Computed values

skutterudite iridium triarsenide by vdW-DF-cx => lattice parameter along the a axis 8.502 Å; vs lab value: a = 8.467 Å
calcium titanosilicate (CaTiSiO5) (space group C2/c) by r²SCAN => length of lattice vector b 8.695 Å, lattice constant c 7.035 Å
aluminium antimonide (AlSb) by MS2 => lattice parameter along the a axis 6.184 Å; vs lab value: a = 6.136 Å (sphalerite, 298 K)
lanthanum hexaboride (LaB6) (space group Pm-3m) by vdW-DF2 => G (polycrystalline average) 126 GPa, isotropic Young's modulus 301 GPa, Poisson's ratio (polycrystalline average) 0.196, second-order elastic constant C11 437 GPa, second-order elastic constant C12 28.6 GPa, second-order elastic constant C13 28.6 GPa; vs lab value: Young's modulus 400 GPa, Poisson's ratio 0.2, C11 453.3 GPa (single crystal, 300 K, sound velocity), C12 18.2 GPa (single crystal, 300 K, sound velocity)
barium magnesium tantalum oxide (Ba3MgTa2O9) (space group P-3m1) by PBE => high-frequency relative permittivity 4.56
CsSbS2 (space group P21/c) by BEEF-vdW => lattice parameter along the a axis 8.229 Å, length of lattice vector b 10.035 Å, lattice constant c 7.192 Å, angle β between lattice vectors a and c 100.06 degrees; vs lab value: a = 7.715, c = 7.059 Å (structure determination, on the paper's own axes)
SrIn2As2 (space group P63/mmc) by PET-OMat, Reuss's bound at 300 K, on a structure that the potential relaxed and DFT didn't => incompressibility 41 GPa
Ba3GeS5 (space group Pnma), after r2SCAN+rVV10 structural relaxation by an optimally tuned hybrid with spin-orbit coupling => calculated band gap 3.88 eV; vs lab value: band gap 3.0 eV (orthorhombic, single crystal)